1. AgGaSrZn<sub>2</sub> (space group I4mm): r2SCAN meta-GGA cell volume per atom 21 Å3/atom
2. CaCu<sub>2</sub>Si<sub>2</sub> (space group Fmmm): PET-OMAD-S (machine-learned potential) cell volume per atom 16 Å3/atom [measured: CaCu2Si2 (I4/mmm): volume 16.32 Å³/atom (diffraction)]
3. Ca2ZnTe3 (space group P6322): r2SCAN meta-GGA cell volume per atom 30 Å3/atom
4. AlBNP (space group Pmm2): DFT (PBEsol) cell volume per atom 11 Å3/atom
5. ordered Sn<sub>0.5</sub>Ge<sub>0.5</sub>P<sub>0.25</sub>As<sub>0.75</sub> (space group C2): PET-OMAD-S (machine-learned potential) cell volume per atom 24 Å3/atom
6. alpha-NaFeO2-type HfN<sub>2</sub>Sr, -1% isotropic strain within the (0001) plane: r2SCAN meta-GGA cell volume per atom 14 Å3/atom
7. ordered Hg<sub>0.5</sub>Zn<sub>0.5</sub>SiBi<sub>2</sub> (space group I-4): HSE12s cell volume per atom 32 Å3/atom
8. AlRh<sub>7</sub> (space group Fm-3m): OFR2 cell volume per atom 14 Å3/atom
9. Cs3Au3P2 (space group R-3m): DFT (PBEsol) cell volume per atom 31 Å3/atom
10. AuGaTe<sub>2</sub> (space group I-42d): DFT (PBEsol) cell volume per atom 30 Å3/atom
11. ordered Mg<sub>0.5</sub>Hg<sub>0.5</sub>S (space group R-3m), +0.5% isotropic strain within the (0001) plane: r2SCAN meta-GGA cell volume per atom 24 Å3/atom
12. SeV<sub>3</sub> (space group Pm-3n): PET-OMat-S (machine-learned potential) cell volume per atom 13 Å3/atom
13. C3Si5 (space group R3m): DFT-LDA cell volume per atom 12 Å3/atom
14. BaIr2Ru (space group R3m): HISS cell volume per atom 24 Å3/atom
15. AlAs<sub>2</sub>In<sub>2</sub>P (space group Cm): r2SCAN meta-GGA cell volume per atom 26 Å3/atom
16. Al<sub>2</sub>As<sub>3</sub>Ga (space group I-4m2): vdW-DF2 cell volume per atom 25 Å3/atom
17. CrCuSe<sub>2</sub> (space group R3m): r2SCAN meta-GGA cell volume per atom 19 Å3/atom [measured: volume 18.89 Å³/atom (diffraction)]
18. ordered In<sub>0.5</sub>Ga<sub>0.5</sub>As<sub>0.25</sub>P<sub>0.75</sub> (space group P3m1): r2SCAN meta-GGA cell volume per atom 24 Å3/atom
19. ordered In<sub>0.25</sub>Al<sub>0.75</sub>P (space group I4/mmm): r2SCAN meta-GGA cell volume per atom 17 Å3/atom
20. AgCoSc<sub>2</sub> (space group P4/mmm), under an applied pressure of 1.5 GPa: DFT (PBEsol) cell volume per atom 17 Å3/atom
21. InNiSb (space group F-43m): DFT (PBEsol) cell volume per atom 20 Å3/atom
22. GaLi<sub>2</sub>O<sub>4</sub>Rh (space group P2/m): r2SCAN meta-GGA cell volume per atom 9 Å3/atom
23. ScRhNiIn (space group Imm2): SevenNet-l3i5 (machine-learned potential) (remark: doubtful) cell volume per atom 16 Å3/atom
24. hexagonal Cl<sub>3</sub>CsMg: r2SCAN meta-GGA cell volume per atom 28 Å3/atom